Relaxed structures from a DFT study of interstitial Fe in LiNbO3 (R3c)

They can include metastable forms and reference structures, such as a clean host or a free molecule. Learned potentials proposed many of the starting structures, and made any amorphous part.

A periodic cell (FeLi16Nb16O48, charge +5, atomic moments summing to 2.9 μB), relaxed in r2SCAN with forces of up to 0.32 eV/Å left:
81
Lattice="-5.1376 -8.8986 0 -10.2753 0 0 -5.1376 -2.9662 -9.2559" pbc="T T T"
Li -10.269 -2.979 -9.226
Nb -17.834 -10.306 -8.86
Nb -12.879 -10.434 -8.589
Nb -15.397 -5.931 -8.595
Nb -10.409 -5.859 -8.622
O -17.397 -8.843 -7.682
O -14.411 -7.315 -7.676
O -12.011 -6.151 -7.679
O -6.855 -6.112 -7.695
O -14.725 -4.353 -7.663
O -9.697 -4.385 -7.658
O -6.694 -2.809 -7.663
O -14.505 -10.534 -7.642
O -9.47 -10.275 -7.579
O -11.909 -8.893 -7.584
O -9.508 -7.477 -7.578
O -11.956 -2.709 -7.639
Li -15.458 -8.923 -6.968
Li -12.791 -4.41 -6.981
Li -7.799 -4.378 -6.981
Fe -10.285 -8.905 -6.741
Li -17.979 -10.33 -6.29
Nb -7.66 -7.274 -6.311
Nb -5.124 -3.074 -6.285
Nb -12.979 -7.381 -6.248
Nb -10.311 -2.952 -6.219
O -10.919 -10.197 -5.483
O -8.814 -8.811 -5.493
O -11.123 -7.692 -5.473
O -16.243 -10.315 -5.357
O -13.898 -8.773 -5.374
O -8.423 -5.834 -5.378
O -11.326 -4.308 -5.369
O -8.635 -3.122 -5.358
O -13.736 -3.014 -5.357
O -16.392 -7.6 -5.337
O -13.541 -5.881 -5.326
O -6.135 -4.291 -5.325
Li -12.884 -10.345 -4.702
Li -10.298 -5.907 -4.724
Li -5.158 -5.935 -4.53
Li -2.583 -1.55 -4.188
Nb -15.484 -8.906 -3.908
Nb -12.841 -4.437 -3.892
Nb -7.721 -4.394 -3.926
Nb -10.283 -8.881 -3.795
O -14.817 -7.352 -3.073
O -6.753 -5.767 -3.05
O -4.265 -4.632 -3.085
O -7.051 -2.851 -3.057
O -6.861 -9.118 -2.993
O -11.986 -9.025 -3.034
O -9.551 -7.337 -3.048
O -11.841 -5.793 -3.042
O -9.413 -4.584 -3.032
O -12.211 -2.905 -2.95
O -9.315 -1.351 -3.032
O -4.182 -1.365 -2.972
Li -12.929 -7.338 -2.523
Li -5.18 -3.007 -2.361
Li -10.32 -2.924 -2.368
Li -7.661 -7.421 -2.347
Nb -10.187 -5.829 -1.667
Nb -5.2 -5.909 -1.632
Nb -7.79 -1.451 -1.648
Nb -2.593 -1.523 -1.507
O -11.201 -7.305 -0.771
O -13.741 -6.089 -0.813
O -5.847 -4.352 -0.763
O -13.601 -8.826 -0.704
O -6.168 -7.271 -0.746
O -8.594 -6.063 -0.672
O -10.949 -4.387 -0.695
O -8.739 -2.817 -0.713
O -11.188 -1.661 -0.661
O -6.101 -1.648 -0.688
O -8.406 -8.838 -0.65
O -3.573 -2.869 -0.612
Li -5.206 -8.864 -0.087
Li -12.843 -4.461 -0.097
Li -7.7 -4.392 -0.074

A periodic cell (FeLi38Nb38O114, charge +5, atomic moments summing to 2.9 μB), relaxed in r2SCAN:
191
Lattice="7.7065 10.3818 4.6279 12.8441 -1.4831 -4.6279 -5.1376 11.8649 -4.6279" pbc="T T T"
Li 7.738 10.314 -8.847
O 6.133 10.498 -7.664
O 8.584 11.662 -7.658
O 8.377 8.94 -7.633
Li 5.128 8.898 -6.936
Li 10.28 8.888 -6.922
Li 7.728 13.35 -6.937
Nb 10.274 5.941 -6.214
Nb 2.554 10.374 -6.22
Nb 7.719 10.382 -6.158
Nb 10.258 14.834 -6.23
O 12.139 3.01 -5.362
O 9.258 4.572 -5.363
O 11.956 5.734 -5.36
O 4.448 7.466 -5.351
O 4.233 10.197 -5.362
O 1.892 11.934 -5.368
O 12.183 11.91 -5.357
O 4.144 13.486 -5.367
O 9.287 13.481 -5.352
O 11.97 14.638 -5.354
O 6.819 14.657 -5.365
O 6.804 5.727 -5.35
O 9.599 7.467 -5.329
O 1.552 9.028 -5.347
O 6.705 9.012 -5.346
O 11.87 9.01 -5.345
O -0.925 10.231 -5.326
O 9.397 10.201 -5.328
O 7.018 11.927 -5.338
O 9.625 16.383 -5.342
O 11.897 17.948 -5.314
Li 10.281 11.861 -4.673
Li 10.273 2.986 -4.65
Li 2.549 7.434 -4.635
Li 7.697 7.419 -4.622
Li 12.813 7.387 -4.623
Li 0.017 11.88 -4.611
Li 5.129 11.866 -4.632
Li 7.715 16.305 -4.611
Li 12.833 16.313 -4.582
Nb 12.891 13.393 -4.003
Nb 7.722 4.468 -3.891
Nb 12.836 4.457 -3.912
Nb -0.007 8.898 -3.903
Nb 5.127 8.9 -3.912
Nb 10.293 8.892 -3.9
Nb -2.562 13.324 -3.896
Nb 2.567 13.354 -3.924
Nb 7.698 13.372 -3.91
Nb 10.241 17.811 -3.884
Nb 15.435 17.791 -3.921
Nb 10.275 0.005 -3.838
O 8.589 -0.158 -3.066
O 10.984 1.552 -3.07
O 8.719 3.079 -3.062
O 5.816 10.449 -3.064
O 13.902 11.938 -3.086
O 3.571 11.987 -3.055
O 8.722 12.012 -3.052
O 11.203 13.191 -3.06
O 16.414 16.438 -3.052
O 10.965 19.371 -3.065
O 5.798 1.548 -3.033
O 3.53 3.095 -3.032
O 13.858 3.102 -3.038
O 6.029 4.256 -3.042
O 11.172 4.279 -3.04
O 3.235 5.972 -3.035
O 8.393 5.999 -3.016
O 13.529 5.998 -3.047
O 0.987 7.54 -3.028
O 6.136 7.545 -3.041
O 11.304 7.539 -3.028
O -1.69 8.696 -3.039
O 3.45 8.705 -3.038
O 8.614 8.731 -3.025
O 13.803 8.743 -3.011
O 0.686 10.432 -3.022
O 10.983 10.447 -3.05
O 16.383 10.376 -2.993
O -1.58 11.982 -3.024
O 0.898 13.15 -3.043
O 6.025 13.184 -3.05
O 16.301 13.158 -3.044
O -1.903 14.884 -3.048
O 3.236 14.903 -3.042
O 8.374 14.918 -3.036
O 13.545 14.862 -3.034
O 6.112 16.448 -3.01
O 11.281 16.449 -3.048
O 0.984 16.454 -3.035
O 3.457 17.621 -3.037
O 8.591 17.635 -3.009
O 13.742 17.604 -3.045
Li 7.698 10.42 -2.555
Li 2.589 10.374 -2.373
Li 5.119 14.815 -2.359
Li 10.261 14.892 -2.357
Li 7.7 1.496 -2.302
Li 5.164 5.931 -2.339
Li 10.288 5.944 -2.301
Li 15.38 5.932 -2.287
Li -0.014 5.975 -2.316
Li 12.839 10.342 -2.321
Li -0.014 14.803 -2.348
Li 15.435 14.861 -2.274
Li 7.685 19.28 -2.293
Nb 0.094 3.09 -1.699
Nb 15.294 11.887 -1.662
Nb 10.388 11.961 -1.713
Nb 2.54 16.363 -1.652
Nb 5.142 2.94 -1.611
Nb 10.277 2.984 -1.598
Nb 2.573 7.358 -1.638
Nb 7.709 7.42 -1.606
Nb 12.86 7.402 -1.596
Nb 0.026 11.846 -1.586
Nb 5.107 11.873 -1.634
Nb 7.682 16.31 -1.577
Nb 12.856 16.35 -1.617
Nb 5.146 20.77 -1.61
O 17.355 9.068 -0.888
O 17.177 11.581 -0.884
O 4.167 10.485 -0.751
O 9.376 10.479 -0.775
O 6.837 11.729 -0.788
O 4.439 13.408 -0.751
O 1.864 17.892 -0.752
O 1.779 0.064 -0.741
O 4.101 1.606 -0.737
O 1.631 2.789 -0.713
O 6.797 2.793 -0.719
O 4.456 4.514 -0.712
O 9.6 4.526 -0.724
O 1.568 6.03 -0.743
O 6.722 6.068 -0.721
O 11.864 6.066 -0.692
O 4.239 7.229 -0.734
O 14.552 7.215 -0.741
O 9.372 7.26 -0.714
O 1.897 8.937 -0.694
O 6.974 8.977 -0.713
O 12.2 8.969 -0.736
O 14.449 10.493 -0.726
O 1.715 11.697 -0.686
O 11.985 11.704 -0.744
O 9.599 13.392 -0.74
O 14.751 13.366 -0.696
O 6.709 14.929 -0.682
O 1.591 14.964 -0.742
O 11.836 14.951 -0.726
O 4.226 16.145 -0.697
O 9.364 16.141 -0.718
O 7.008 17.865 -0.718
O 4.116 19.418 -0.749
O 1.708 20.722 -0.739
Li 5.111 8.87 -0.103
Li 2.574 13.382 -0.099
Li 7.737 13.366 -0.112
Li 2.559 4.44 0.045
Li 7.717 4.453 -0.016
Li 10.365 8.853 -0.014
Li 15.405 8.885 -0.016
Li 12.86 13.357 0.05
Li 5.14 17.848 0.006
Nb 7.879 10.432 0.39
Nb 2.548 10.279 0.622
Nb 10.333 14.825 0.638
Nb 5.065 14.901 0.638
Nb 5.103 5.893 0.655
Nb 10.279 5.927 0.708
Nb 12.839 10.367 0.715
O 5.846 7.533 1.548
O 8.536 14.626 1.522
O 3.482 5.779 1.601
O 10.904 7.512 1.582
O 3.601 9.03 1.588
O 13.827 9.022 1.592
O 8.577 9.137 1.631
O 11.151 10.202 1.574
O 8.339 11.886 1.587
O 5.945 13.265 1.639
O 5.819 16.314 1.616
O 5.973 10.476 1.66
Li 7.76 7.43 2.261
Li 10.288 11.853 2.306
Fe 5.15 11.843 2.498
Nb 5.184 8.753 2.948
Li 7.738 10.421 2.94
O 6.634 11.936 3.737

A periodic cell (FeLi16Nb16O48, charge +4, atomic moments summing to 3.9 μB), relaxed in r2SCAN with forces of up to 0.36 eV/Å left:
81
Lattice="-5.1376 -8.8986 0 -10.2753 0 0 -5.1376 -2.9662 -9.2559" pbc="T T T"
Li -10.263 -2.993 -9.238
Nb -17.84 -10.308 -8.851
Nb -12.891 -10.411 -8.571
Nb -15.425 -5.9 -8.583
Nb -10.372 -5.894 -8.579
O -14.54 -10.545 -7.658
O -17.381 -8.857 -7.665
O -14.439 -7.307 -7.673
O -12.006 -6.125 -7.682
O -6.848 -6.121 -7.68
O -9.686 -4.377 -7.665
O -14.736 -4.345 -7.665
O -6.713 -2.817 -7.661
O -9.467 -10.284 -7.594
O -12.071 -8.866 -7.648
O -9.435 -7.408 -7.61
O -11.968 -2.719 -7.634
Li -15.464 -8.916 -6.968
Li -12.812 -4.411 -6.982
Li -7.788 -4.407 -6.98
Fe -10.306 -8.9 -6.798
Li -17.989 -10.322 -6.285
Nb -13.002 -7.396 -6.282
Nb -5.152 -3.048 -6.26
Nb -7.657 -7.319 -6.249
Nb -10.307 -2.95 -6.224
O -11.11 -7.709 -5.533
O -16.229 -10.311 -5.357
O -10.935 -10.243 -5.442
O -13.881 -8.781 -5.364
O -8.702 -8.814 -5.398
O -8.417 -5.843 -5.366
O -11.316 -4.308 -5.37
O -8.632 -3.124 -5.358
O -13.74 -3.022 -5.365
O -16.333 -7.58 -5.34
O -13.527 -5.882 -5.338
O -6.135 -4.314 -5.328
Li -12.865 -10.351 -4.667
Li -10.302 -5.919 -4.731
Li -5.139 -5.935 -4.542
Li -2.584 -1.506 -4.2
Nb -15.465 -8.905 -3.901
Nb -12.85 -4.426 -3.904
Nb -7.72 -4.403 -3.926
Nb -10.266 -8.89 -3.832
O -14.796 -7.349 -3.064
O -9.585 -7.325 -3.073
O -11.857 -5.791 -3.052
O -4.268 -4.625 -3.085
O -7.047 -2.867 -3.051
O -6.844 -9.102 -2.989
O -11.972 -9.041 -3.049
O -6.756 -5.776 -3.041
O -9.417 -4.577 -3.037
O -12.207 -2.894 -2.973
O -9.305 -1.352 -3.037
O -4.173 -1.362 -2.972
Li -12.909 -7.358 -2.529
Li -10.314 -2.91 -2.353
Li -7.694 -7.419 -2.332
Li -5.17 -2.994 -2.326
Nb -10.215 -5.821 -1.675
Nb -5.201 -5.914 -1.632
Nb -7.757 -1.463 -1.626
Nb -2.601 -1.503 -1.516
O -11.215 -7.308 -0.776
O -13.746 -6.082 -0.797
O -5.842 -4.36 -0.751
O -13.596 -8.828 -0.707
O -8.416 -8.831 -0.682
O -6.166 -7.271 -0.738
O -8.617 -6.083 -0.708
O -10.969 -4.383 -0.702
O -8.734 -2.821 -0.714
O -11.183 -1.653 -0.67
O -6.086 -1.655 -0.7
O -3.577 -2.856 -0.64
Li -5.2 -8.861 -0.073
Li -7.705 -4.416 -0.058
Li -2.592 -4.444 -0.037

A periodic cell (FeLi38Nb38O114, charge +4, atomic moments summing to 3.9 μB), relaxed in r2SCAN:
191
Lattice="7.7065 10.3818 4.6279 12.8441 -1.4831 -4.6279 -5.1376 11.8649 -4.6279" pbc="T T T"
Li 7.727 10.362 -8.847
O 8.371 8.951 -7.633
O 6.127 10.494 -7.641
O 8.601 11.669 -7.637
Li 5.126 8.889 -6.93
Li 10.272 8.887 -6.928
Li 7.719 13.349 -6.932
Nb 10.27 5.943 -6.219
Nb 2.556 10.373 -6.23
Nb 7.716 10.374 -6.154
Nb 10.248 14.836 -6.237
O 12.142 3.014 -5.361
O 9.26 4.574 -5.364
O 6.799 5.728 -5.354
O 11.949 5.742 -5.357
O 4.445 7.466 -5.356
O 1.558 9.026 -5.356
O 11.851 9.009 -5.351
O 4.234 10.192 -5.367
O 1.893 11.932 -5.377
O 12.166 11.915 -5.368
O 4.142 13.482 -5.37
O 9.284 13.483 -5.352
O 6.814 14.656 -5.371
O 11.962 14.652 -5.359
O 9.589 7.468 -5.336
O 6.71 9.005 -5.335
O -0.922 10.224 -5.341
O 9.394 10.202 -5.326
O 7.014 11.925 -5.336
O 9.613 16.383 -5.349
O 11.887 17.936 -5.328
Li 10.268 2.981 -4.655
Li 10.273 11.862 -4.668
Li 2.548 7.423 -4.631
Li 7.693 7.41 -4.62
Li 12.819 7.399 -4.623
Li 0.014 11.868 -4.62
Li 5.123 11.864 -4.637
Li 7.707 16.307 -4.617
Li 12.836 16.321 -4.587
Nb 12.868 13.399 -4.01
Nb 10.298 -0.002 -3.858
Nb 7.714 4.461 -3.901
Nb 12.834 4.46 -3.916
Nb -0.01 8.89 -3.913
Nb 5.116 8.894 -3.916
Nb 10.287 8.888 -3.901
Nb -2.562 13.332 -3.897
Nb 2.558 13.356 -3.931
Nb 7.689 13.37 -3.914
Nb 10.241 17.808 -3.892
Nb 15.423 17.796 -3.918
O 8.603 -0.167 -3.079
O 10.972 1.554 -3.069
O 8.714 3.077 -3.065
O 5.809 10.445 -3.07
O 10.971 10.443 -3.054
O 16.184 10.408 -3.062
O 3.561 11.985 -3.063
O 8.711 12.007 -3.059
O 13.849 11.954 -3.076
O 0.889 13.155 -3.055
O 6.016 13.186 -3.059
O 11.183 13.192 -3.067
O 16.288 13.171 -3.056
O 16.407 16.444 -3.05
O 10.963 19.363 -3.067
O 5.802 1.544 -3.039
O 3.539 3.094 -3.036
O 13.852 3.098 -3.038
O 6.027 4.256 -3.045
O 11.167 4.278 -3.043
O 3.23 5.975 -3.04
O 8.386 5.996 -3.026
O 13.525 5.993 -3.043
O 0.98 7.531 -3.042
O 6.124 7.539 -3.043
O 11.281 7.529 -3.027
O -1.692 8.7 -3.043
O 3.44 8.707 -3.048
O 8.601 8.727 -3.032
O 13.751 8.723 -3.033
O 0.673 10.432 -3.042
O -1.586 11.971 -3.04
O -1.894 14.884 -3.039
O 3.231 14.899 -3.047
O 8.373 14.917 -3.045
O 13.532 14.868 -3.041
O 6.11 16.445 -3.023
O 11.273 16.448 -3.049
O 0.981 16.455 -3.038
O 3.452 17.616 -3.043
O 8.588 17.634 -3.019
O 13.738 17.606 -3.047
Li 7.691 10.415 -2.545
Li 2.563 10.375 -2.354
Li -0.008 14.813 -2.351
Li 7.703 1.487 -2.314
Li -0.011 5.949 -2.315
Li 5.143 5.929 -2.332
Li 10.278 5.937 -2.304
Li 15.382 5.936 -2.302
Li 12.815 10.336 -2.319
Li 5.116 14.819 -2.339
Li 10.256 14.889 -2.34
Li 15.427 14.858 -2.283
Li 7.681 19.281 -2.298
Nb 15.271 11.873 -1.687
Nb 10.369 11.963 -1.707
Nb 5.136 2.945 -1.611
Nb 0.086 3.041 -1.63
Nb 10.27 2.981 -1.603
Nb 2.557 7.39 -1.622
Nb 7.699 7.417 -1.613
Nb 12.851 7.403 -1.597
Nb -0.001 11.847 -1.604
Nb 5.095 11.866 -1.643
Nb 7.68 16.307 -1.588
Nb 12.84 16.33 -1.609
Nb 2.554 16.352 -1.637
Nb 5.141 20.767 -1.608
O 17.355 9.051 -0.884
O 17.176 11.566 -0.921
O 4.15 10.489 -0.754
O 9.359 10.479 -0.782
O 19.607 10.454 -0.765
O 6.829 11.725 -0.796
O 4.438 13.405 -0.754
O 1.787 0.065 -0.738
O 4.118 1.599 -0.735
O 1.682 2.81 -0.709
O 6.8 2.793 -0.727
O 4.458 4.512 -0.717
O 9.589 4.523 -0.732
O 1.562 6.037 -0.739
O 6.715 6.063 -0.729
O 11.853 6.06 -0.703
O 4.233 7.228 -0.739
O 14.542 7.221 -0.739
O 9.362 7.255 -0.719
O 1.876 8.944 -0.723
O 6.97 8.971 -0.719
O 12.185 8.964 -0.735
O 14.432 10.49 -0.727
O 1.685 11.681 -0.729
O 11.971 11.699 -0.745
O 9.589 13.39 -0.74
O 14.752 13.368 -0.708
O 6.701 14.936 -0.698
O 1.58 14.957 -0.743
O 11.826 14.952 -0.73
O 4.227 16.137 -0.708
O 9.36 16.134 -0.725
O 1.868 17.886 -0.749
O 7.005 17.864 -0.73
O 4.118 19.417 -0.745
O 1.7 20.709 -0.741
Li 5.096 8.878 -0.087
Li 2.57 13.345 -0.077
Li 7.713 13.366 -0.052
Li 2.57 4.46 0.037
Li 7.706 4.452 -0.01
Li 10.35 8.856 -0.014
Li 15.423 8.894 -0.016
Li 12.848 13.36 0.045
Li 5.133 17.829 0.006
Nb 7.862 10.434 0.403
Nb 5.11 5.901 0.663
Nb 10.271 5.925 0.701
Nb 2.535 10.327 0.655
Nb 12.835 10.369 0.716
Nb 10.294 14.83 0.673
Nb 5.08 14.871 0.665
O 5.841 7.531 1.544
O 8.541 14.611 1.54
O 3.475 5.776 1.593
O 10.901 7.506 1.576
O 3.583 9.032 1.58
O 13.825 9.02 1.59
O 8.583 9.129 1.627
O 11.148 10.202 1.575
O 8.35 11.882 1.593
O 5.984 13.3 1.624
O 5.814 16.322 1.607
O 5.997 10.452 1.651
Li 7.748 7.427 2.266
Li 10.291 11.857 2.304
Fe 5.129 11.838 2.451
Nb 5.169 8.766 2.95
Li 7.73 10.42 2.953

A periodic cell (FeLi16Nb16O48, charge +6, net moment 2 μB), relaxed in HSE06:
81
Lattice="-5.1376 -8.8986 0 -10.2753 0 0 -5.1376 -2.9662 -9.2559" pbc="T T T"
Li -12.818 -7.352 -9.247
Li -7.721 -7.332 -9.248
Nb -17.851 -10.391 -8.552
Nb -12.972 -10.326 -8.593
Nb -15.424 -6.035 -8.598
Nb -10.259 -5.93 -8.429
O -14.548 -10.63 -7.652
O -9.4 -10.476 -7.735
O -14.384 -7.259 -7.655
O -14.673 -4.414 -7.687
O -6.786 -2.89 -7.7
O -12.25 -8.956 -7.625
O -17.345 -8.861 -7.62
O -9.214 -7.223 -7.587
O -11.898 -6.232 -7.6
O -6.699 -6.137 -7.626
O -9.693 -4.402 -7.556
O -11.916 -2.795 -7.569
Li -10.304 -8.762 -7.06
Li -7.796 -4.536 -7.068
Li -12.752 -4.559 -6.998
Li -15.404 -8.894 -6.903
Nb -5.15 -2.95 -6.827
Nb -7.67 -7.493 -6.208
Nb -12.925 -7.425 -6.219
Nb -10.276 -2.905 -6.197
O -16.05 -10.326 -5.305
O -13.886 -8.729 -5.318
O -8.698 -8.717 -5.276
O -11.213 -7.751 -5.345
O -16.335 -7.629 -5.304
O -13.467 -5.907 -5.31
O -8.262 -5.828 -5.346
O -11.369 -4.241 -5.314
O -8.657 -3.153 -5.272
O -10.903 -10.555 -5.24
O -5.994 -4.149 -5.246
O -13.984 -3.097 -5.237
Li -15.39 -5.957 -4.752
Li -10.298 -5.965 -4.834
Li -12.899 -10.336 -4.655
Li -17.957 -10.343 -4.634
Fe -5.16 -2.972 -4.13
Nb -10.342 -8.811 -3.954
Nb -7.844 -4.493 -4.004
Nb -15.418 -8.892 -3.88
Nb -12.752 -4.443 -3.93
O -4.369 -4.361 -3.164
O -6.762 -2.999 -3.136
O -4.357 -1.588 -3.145
O -6.793 -9.163 -3.023
O -11.91 -9.146 -3.025
O -9.685 -7.38 -2.995
O -14.788 -7.32 -2.975
O -6.782 -5.779 -3.023
O -9.376 -4.646 -3.009
O -12.23 -2.943 -3.001
O -9.238 -1.278 -3.004
O -11.929 -5.77 -2.95
Li -12.863 -7.5 -2.465
Li -7.778 -7.531 -2.384
Li -10.25 -2.898 -2.341
Li -5.115 -2.994 -1.787
Nb -5.394 -5.951 -1.711
Nb -10.303 -5.921 -1.613
Nb -2.547 -1.521 -1.558
Nb -7.681 -1.446 -1.558
O -8.382 -8.873 -0.785
O -8.696 -2.795 -0.774
O -13.448 -8.822 -0.71
O -6.202 -7.254 -0.73
O -11.324 -7.224 -0.685
O -8.688 -6.147 -0.686
O -13.797 -6.001 -0.721
O -10.917 -4.406 -0.694
O -11.21 -1.703 -0.699
Li -15.402 -8.891 -0.63
O -5.716 -4.469 -0.644
O -3.583 -2.772 -0.634
O -6.085 -1.738 -0.635
Li -5.095 -0.083 -0.059

A periodic cell (FeLi16Nb16O48, charge +5, net moment 3 μB), relaxed in HSE06 with forces of up to 0.13 eV/Å left:
81
Lattice="-5.1376 -8.8986 0 -10.2753 0 0 -5.1376 -2.9662 -9.2559" pbc="T T T"
Li -10.259 -2.981 -9.253
Nb -17.827 -10.287 -8.847
Nb -12.859 -10.446 -8.576
Nb -15.4 -5.924 -8.598
Nb -10.422 -5.87 -8.609
O -17.418 -8.858 -7.688
O -14.404 -7.256 -7.667
O -11.983 -6.166 -7.686
O -6.819 -6.151 -7.687
O -9.749 -4.415 -7.651
O -6.691 -2.785 -7.67
O -14.449 -10.573 -7.639
O -11.926 -8.906 -7.57
O -9.51 -7.46 -7.56
O -14.78 -4.37 -7.649
O -11.958 -2.665 -7.639
O -9.466 -10.282 -7.542
Li -15.446 -8.929 -6.994
Li -12.793 -4.405 -7.004
Li -7.805 -4.379 -6.996
Fe -10.287 -8.903 -6.716
Li -17.975 -10.328 -6.31
Nb -12.981 -7.387 -6.26
Nb -7.661 -7.274 -6.318
Nb -5.113 -3.064 -6.289
Nb -10.319 -2.956 -6.215
O -10.899 -10.195 -5.485
O -8.837 -8.782 -5.498
O -11.145 -7.715 -5.472
O -16.19 -10.335 -5.358
O -13.909 -8.718 -5.373
O -8.366 -5.854 -5.378
O -11.336 -4.257 -5.359
O -13.775 -3.05 -5.356
O -16.449 -7.638 -5.333
O -13.474 -5.912 -5.322
O -6.143 -4.207 -5.315
O -8.692 -3.161 -5.343
Li -12.906 -10.344 -4.717
Li -10.287 -5.899 -4.744
Li -5.153 -5.928 -4.554
Li -2.579 -1.561 -4.195
Nb -15.487 -8.905 -3.903
Nb -12.836 -4.445 -3.881
Nb -7.715 -4.39 -3.918
Nb -10.289 -8.879 -3.796
O -14.865 -7.369 -3.073
O -4.221 -4.672 -3.079
O -6.821 -9.15 -2.991
O -11.946 -9.06 -3.016
O -9.606 -7.359 -3.03
O -11.834 -5.744 -3.031
O -6.735 -5.711 -3.048
O -9.367 -4.628 -3.019
O -7.109 -2.874 -3.04
O -9.305 -1.29 -3.02
O -4.175 -1.313 -2.968
O -12.256 -2.926 -2.943
Li -12.931 -7.339 -2.55
Li -7.659 -7.418 -2.376
Li -5.18 -3.01 -2.39
Li -10.315 -2.921 -2.397
Nb -10.173 -5.822 -1.655
Nb -5.199 -5.908 -1.627
Nb -7.788 -1.444 -1.628
Nb -2.599 -1.522 -1.506
O -11.224 -7.25 -0.754
O -6.177 -7.223 -0.75
O -13.779 -6.13 -0.8
O -5.796 -4.373 -0.761
O -13.547 -8.842 -0.696
O -8.638 -6.096 -0.667
O -10.9 -4.398 -0.692
O -8.756 -2.763 -0.703
O -11.23 -1.699 -0.653
O -6.138 -1.695 -0.68
O -8.346 -8.849 -0.644
O -3.584 -2.808 -0.61
Li -5.201 -8.862 -0.129
Li -12.851 -4.453 -0.138
Li -7.698 -4.393 -0.11

A periodic cell (FeLi16Nb16O48, charge +4, net moment 4 μB), relaxed in HSE06 with forces of up to 0.15 eV/Å left:
81
Lattice="-5.1376 -8.8986 0 -10.2753 0 0 -5.1376 -2.9662 -9.2559" pbc="T T T"
Nb -17.834 -10.293 -8.841
Nb -12.877 -10.413 -8.555
Nb -15.438 -5.9 -8.586
Nb -10.382 -5.905 -8.569
O -14.493 -10.588 -7.656
O -17.407 -8.867 -7.673
O -14.43 -7.248 -7.664
O -6.814 -6.162 -7.676
O -11.977 -6.148 -7.69
O -14.794 -4.364 -7.655
O -9.738 -4.41 -7.654
O -6.71 -2.782 -7.664
O -9.454 -10.298 -7.564
O -12.118 -8.88 -7.645
O -9.452 -7.396 -7.594
O -11.968 -2.674 -7.635
Li -15.457 -8.924 -6.995
Li -12.813 -4.407 -7.006
Li -7.794 -4.407 -6.994
Fe -10.302 -8.908 -6.772
Li -17.985 -10.322 -6.304
Nb -13.005 -7.401 -6.291
Nb -5.137 -3.042 -6.271
Nb -7.661 -7.328 -6.246
Nb -10.313 -2.951 -6.219
O -10.899 -10.231 -5.464
O -11.132 -7.737 -5.531
O -16.179 -10.329 -5.357
O -8.708 -8.774 -5.395
O -13.895 -8.726 -5.362
O -8.357 -5.859 -5.366
O -11.328 -4.256 -5.362
O -13.78 -3.06 -5.365
O -16.382 -7.611 -5.331
O -13.463 -5.91 -5.335
O -6.144 -4.228 -5.317
O -8.688 -3.159 -5.343
Li -10.289 -5.91 -4.751
Li -12.878 -10.345 -4.684
Li -5.136 -5.927 -4.565
Li -2.58 -1.508 -4.205
Nb -15.466 -8.904 -3.895
Nb -12.842 -4.431 -3.895
Nb -7.714 -4.398 -3.917
Nb -10.268 -8.885 -3.83
O -14.841 -7.366 -3.06
O -9.633 -7.348 -3.056
O -4.223 -4.664 -3.081
O -11.929 -9.075 -3.041
O -6.804 -9.135 -2.986
O -11.846 -5.743 -3.044
O -6.739 -5.719 -3.039
O -9.371 -4.622 -3.025
O -12.251 -2.916 -2.966
O -7.103 -2.886 -3.04
O -9.295 -1.292 -3.025
O -4.166 -1.313 -2.969
Li -12.908 -7.359 -2.555
Li -7.689 -7.418 -2.354
Li -5.172 -2.997 -2.352
Li -10.308 -2.908 -2.38
Nb -10.204 -5.815 -1.667
Nb -5.199 -5.914 -1.623
Nb -7.76 -1.46 -1.608
Nb -2.607 -1.504 -1.514
O -11.238 -7.253 -0.763
O -13.784 -6.12 -0.784
O -5.793 -4.379 -0.753
O -13.542 -8.841 -0.702
O -8.358 -8.849 -0.675
O -6.175 -7.221 -0.74
O -8.661 -6.118 -0.706
O -10.916 -4.397 -0.7
O -8.75 -2.764 -0.705
O -11.226 -1.693 -0.66
O -6.125 -1.697 -0.692
O -3.587 -2.802 -0.633
Li -5.197 -8.859 -0.109
Li -7.705 -4.42 -0.088
Li -2.597 -4.439 -0.066
Li -5.118 -0.029 -0.009
